BeSO4·4H2O (I-4c2): theory against experiment

Formation energy. Calculations give -1.404 eV/atom with r2SCAN+rVV10. Experiment gives -2423.8 kJ/mol for BeSO4(H2O)4, or -1.3956 eV/atom (formation enthalpy, 298 K).

Volume. Calculations give 9.3 Å³/atom with r2SCAN+rVV10. Measurements give 9.55 Å³/atom (diffraction), 9.51 Å³/atom (diffraction) and 9.49 Å³/atom (diffraction).

Density. Calculations give 1.76 g/cm³ with r2SCAN+rVV10. Measurements give 1.71 g/cm³ (283 K, printed as specific gravity).